We ran GGA-PBEsol on Mg2GeO4 [Pbam] (remark: without LO-TO splitting) and found that its highest optical phonon frequency at Γ is 692 cm^-1. As measured, Mg2GeO4 (Fd-3m) has a highest zone-centre phonon of 777 cm⁻¹ (powder, Raman).

We ran SevenNet-0 (machine-learned potential) on the Ba-Sr-Mg compound Ba2SrMg [P4/mmm] (remark: without LO-TO splitting) and found that its highest optical phonon frequency at Γ is 139 cm^-1.